Simulation summary

| Formula | Symmetry | System | expt. | Method | Remark | Result |
|---|---|---|---|---|---|---|
| CdHg7Te8 | C2/m | at 0.5 GPa | - | PBEsol | - | a 27.77 angstrom; cell parameter along the b axis 4.236 angstrom; length of lattice vector c 7.353 angstrom; theoretical density 9.781 g/cm3; mean nearest-neighbour distance 2.987 angstrom; shortest Hg–neighbor distance in the first coordination shell 2.989 angstrom |
| HgAs2 | Pna21 | - | - | r2SCAN | doubtful: two programs disagree under PBEsol | directional harmonic mean hole mass ⟨1/m_h*⟩⁻¹ 0.409 m_0 |
| orthorhombic SiCl2F3I | Cmce, no. 64 | under 1 GPa | - | HSE06+D3(BJ) | without LO-TO splitting | highest phonon wavenumber at q = 0 (without LO–TO splitting) 1035 cm^-1 |
| Cu2GaAsSe4 | I-4 | - | - | PET-OMat-S+D3(BJ) (machine-learned potential) | without LO-TO splitting | highest phonon wavenumber at q = 0 (without LO–TO splitting) 230 cm^-1 |
| Fe6Sc2N | P4/mmm | - | - | r2SCAN | - | DOS within ~0.2 eV of E_F 0.478 states/eV per atom; electron spin polarization in an energy window around E_F -60.80 %; largest on-site spin moment 2.539 μB |
| monoclinic ordered Mg0.5Cd0.5SnTe2 | P2/m, no. 10 | - | - | LDA | doubtful: it includes the strain energy of another functional's geometry | formation energy from the elements -0.4 eV per atom |
| hexagonal molybdenum monophosphide | - | biaxial ε_∥ = -2%, (11-20) plane | - | LDA | - | DOS within ~0.2 eV of E_F 0.418 states/eV per atom; mean carrier speed at the Fermi energy 5.899 10⁵ m/s |
| Mn3Co4 | I4mm | - | - | MS1 | doubtful: it includes the strain energy of another functional's geometry | formation energy from the elements -0.1 eV per atom |
| triclinic C9H5N | P-1, no. 2 | biaxial ε_∥ = +0.75%, (001) plane | - | AK13 | - | electron band mass 4.30 m_0 |
| hexagonal calcium iridate | P6322, no. 182 | under 4 GPa | - | mBEEF | - | DOS within ~0.2 eV of E_F 0.539 states/eV per atom |
| NiAs-type AlAs | P63/mmc | -2% biaxial strain in the (0001) plane | - | mBEEF | - | DOS within ~0.2 eV of E_F 0.176 states/eV per atom; mean carrier speed at the Fermi energy 6.716 10⁵ m/s; average in-plane normal stress (+ tensile, − compressive) -3.708 GPa |
| rutile-type palladium difluoride | - | initial structure: rutile | formation enthalpy -1.71 eV per atom (at 298 K, by solution calorimetry) | r2SCAN | - | formation energy from the elements -1.3 eV per atom |
| tetragonal Ca2Li2STeF2 | P4mm, no. 99 | - | - | rev-vdW-DF2 | - | V/N 18 Å3/atom |
| tetragonal Y2TiCoSi2 | P-4m2, no. 115 | - | - | PET-OMat-S (machine-learned potential) | - | V/N 19 Å3/atom |
| cubic VMnFeGa | F-43m, no. 216 | +3.6% [111] uniaxial strain | unstrained VMnFeGa (alloy, disordered L2_1-type Heusler, Fe/Mn mixed 50:50, Fm-3m): saturation moment per atom 0.23 μB (5 K, isothermal magnetization) | PBEsol | - | net magnetic moment μ 0.2 μB per atom |
| cubic disilver selenide | Pn-3m, no. 224 | - | Ag2Se (P212121): volume 19.86 Å³/atom (290 K, diffraction) | WC | - | V/N 29 Å3/atom |